Computed values

r2SCAN meta-GGA predicts that InZr4S8 (F-43m) has a volume per atom of 23.2 Å3/atom.
r2SCAN meta-GGA predicts that BaZrZn4 (P6/mmm) has a volume per atom of 22.2 Å3/atom.
r2SCAN meta-GGA predicts that LaCu2GeP (P4/nmm) has a volume per atom of 17.2 Å3/atom.
r2SCAN meta-GGA gives Sc2Co2Ge2C (C2/m) a volume per atom of 14.2 Å3/atom.
r2SCAN meta-GGA gives Ni4Cu (Immm) a volume per atom of 10.7 Å3/atom.
r2SCAN meta-GGA predicts that Mg2Pd4CuSb (R-3m) has a volume per atom of 15.7 Å3/atom.
Experiment gives Pb(SCN)Cl (Pnma) a volume of 20.74 Å³/atom (293 K, diffraction). r2SCAN meta-GGA predicts that Pb(SCN)Cl (Pnma) has a volume per atom of 21.1 Å3/atom.
r2SCAN meta-GGA predicts that ordered CaGa0.5Al1.5 (Pmm2) has a volume per atom of 22.8 Å3/atom.
r2SCAN meta-GGA predicts that Pt4Ag (Immm) has a volume per atom of 15.6 Å3/atom.
r2SCAN meta-GGA predicts that Ca2Pd4AgSn3 (P-4m2) has a volume per atom of 21.7 Å3/atom.
r2SCAN meta-GGA gives CaZn2Ga3 (Immm) a volume per atom of 18.7 Å3/atom.
r2SCAN+U predicts that Cr2Ti3Nb(PO4)6 (P1) has a volume per atom of 12.7 Å3/atom.
r2SCAN meta-GGA gives Sr4InSi (C2/c) a volume per atom of 38.3 Å3/atom.
r2SCAN+U gives K4BaNp3O12 (Im-3m) a volume per atom of 16.8 Å3/atom.
r2SCAN meta-GGA gives HfTiRh2Sb2 (Pm) a volume per atom of 19.8 Å3/atom.
r2SCAN+rVV10 predicts that PbSnGeCl6 (P4_2nm) has a volume per atom of 29.9 Å3/atom.